B2 CoFe (space group Pm-3m, No. 221), +2.4% biaxial (110) strain at constant perpendicular cell length by MEAM (force field) -> lowest optical phonon at the zone centre (negative if imaginary) 245.8 cm⁻¹
aluminum (space group P6/mmm, No. 191) by MACE-MPA-0 (machine-learned potential) -> lowest optical phonon at the zone centre (negative if imaginary) -66.58 cm⁻¹
Ru5NiAl6 (space group P4/mmm) by PET-OMat-S (machine-learned potential) -> volume 13 Å³ per atom
CrAu2Pd (space group P4/mmm, No. 123) by DFT-HSE06 -> elastic constant C13 120.2 GPa, elastic constant C33 182.1 GPa, elastic constant C44 73.04 GPa, largest spin moment on one atom 4.058 μB, Poisson's ratio (Hill average) 0.340, longitudinal speed of sound in a polycrystal 3.772 km/s
HfWS2Se2 (space group C2/m, No. 12) by rVV10 -> density of states within about 0.2 eV of the Fermi level 0.587 states/eV per atom, shear modulus (Hill average) 26.82 GPa, Young's modulus (Hill average) 66.26 GPa, Poisson's ratio (Hill average) 0.235
AgNa2LaI6 (space group R3, No. 146) by DFT-r2SCAN (remark: without LO-TO splitting) -> highest zone-center phonon 147 cm⁻¹
SrPd3Au2 (space group Cmmm, No. 65) by r²SCAN+SOC (remark: doubtful: the average over energy may be far from the value at the Fermi level itself, and can even change the other way) -> density of states within about 0.4 eV of the Fermi level 0.568 states/eV per atom
GaSb3SeTe5 (space group Pm) by rVV10 -> lowest optical phonon at the zone centre (negative if imaginary) 22.75 cm⁻¹
SrPb4Se5 (space group Immm, No. 71) by GAM -> volume 33 Å³ per atom
Ta2TiSi3C6 (space group P3m1, No. 156), shear strain of +2.4% between the [0001] and [11-20] directions by DFT (LDA) -> density of states within about 0.4 eV of the Fermi level 0.317 states/eV per atom
TaRh2Ni (space group P4/mmm, No. 123) by r²SCAN-L -> formation energy -0.5 eV per atom
MoCo2 (space group Immm, No. 71), +2% equibiaxial strain in (001) by DFT-r2SCAN -> density of states within about 0.2 eV of the Fermi level 0.788 states/eV per atom, mean Fermi velocity 3.567 10⁵ m/s, spin polarisation near the Fermi level -34.44 %, largest spin moment on one atom 1.479 μB, energy relative to the unstrained cell 11.91 meV/atom, mean in-plane stress, positive in tension 7.592 GPa
Cd3ZnS3Te (space group Pm, No. 6) by r²SCAN+rVV10 -> volume 26 Å³ per atom
ZnIn2Se4 (space group P-42m), +2% biaxial strain in the (001) plane by r²SCAN+D4 -> energy relative to the unstrained cell 3.387 meV/atom, mean in-plane stress, positive in tension 0.978 GPa
TlTaF6 (space group Fm-3m, No. 225) by DFT (LDA) -> mean electronic relative permittivity 2.065, long-wavelength refractive index (mean over directions) 1.437, birefringence (extraordinary less ordinary index) 0.000
PtCoZnGa (space group F-43m, No. 216) by DFT-r2SCAN (remark: not the ground state) -> density 12.07 g/cm³, mean distance to the nearest neighbour 2.590 Å, lattice constant a 5.982 Å, mean distance from the Pt site to its 8 nearest neighbours 2.590 Å
CaCuPN (space group P4/nmm, No. 129) by DFT-PBEsol -> formation energy -0.8 eV per atom
Ta4Mo (space group R-3m, No. 166) by DFT-r2SCAN -> density 15.57 g/cm³, mean distance to the nearest neighbour 2.777 Å, lattice constant a 4.618 Å, lattice constant c 14.20 Å, mean distance from the Mo site to its 8 nearest neighbours 2.799 Å
CdZn2S3 (space group Cc, No. 9), at p = 2 GPa by DFT-PBEsol -> volume 20 Å³ per atom
Hf3Zn (space group P4/mmm, No. 123) by optPBE-vdW -> lowest optical phonon at the zone centre (negative if imaginary) 82.31 cm⁻¹
lithium hafnate (space group Cmmm, No. 65) by WC -> lowest optical phonon at the zone centre (negative if imaginary) 223.7 cm⁻¹
CdAl2O4 (space group P-42m) by DFT-PBEsol -> volume 13 Å³ per atom
strontium zinc oxide (space group P3121, No. 152) by HISS -> calculated band gap 4.7 eV; vs experiment: SrZnO2 (Pnma): band gap = 3.95 eV (nanostructure, optical absorption edge)
NbPt6Sn (space group P4/mmm, No. 123) by r²SCAN+SOC -> calculated band gap 0.0 eV
HfTi2N (space group Cmmm, No. 65) by PET-OMAD-S (machine-learned potential) -> volume 14 Å³ per atom
Ni3PdCd8 (space group Pm-3m, No. 221) by DFT-r2SCAN -> lowest optical phonon at the zone centre (negative if imaginary) 72.04 cm⁻¹
Sr3Mg2Cu2As4 (space group P-3m1, No. 164) by DFT-r2SCAN -> electron effective mass 0.63 electron masses
chalcopyrite copper indium diselenide, ε_[110] = +0.8%, uniaxial by PET-MAD-S 1.6 (machine-learned potential) -> mean lattice thermal conductivity at 300 K 6.005 W/(m K), lattice thermal conductivity across the c axis at 300 K 5.915 W/(m K), lattice thermal conductivity along the c axis at 300 K 6.186 W/(m K), mean lattice thermal conductivity at 300 K with a single isotope of each element 6.037 W/(m K); vs experiment: unstrained CuInSe2 (I-42d): thermal conductivity = 0.086 W/(cm K) (273 K); unstrained CuInSe2 (chalcopyrite, I-42d): thermal conductivity = 0.086 W/(cm K)
AgCu2Al (space group P-6m2) by DFT (LDA) -> volume 13 Å³ per atom
SrNbF7 (space group P21/m, No. 11) by HSEsol -> calculated band gap 6.8 eV
NbRuC (space group P3m1, No. 156) by MS2 (remark: doubtful: it includes the strain energy of another functional's geometry) -> formation energy 0.0 eV per atom
Ag2P (space group Fm-3m, No. 225) by DFT-HSE06 -> calculated band gap 0.0 eV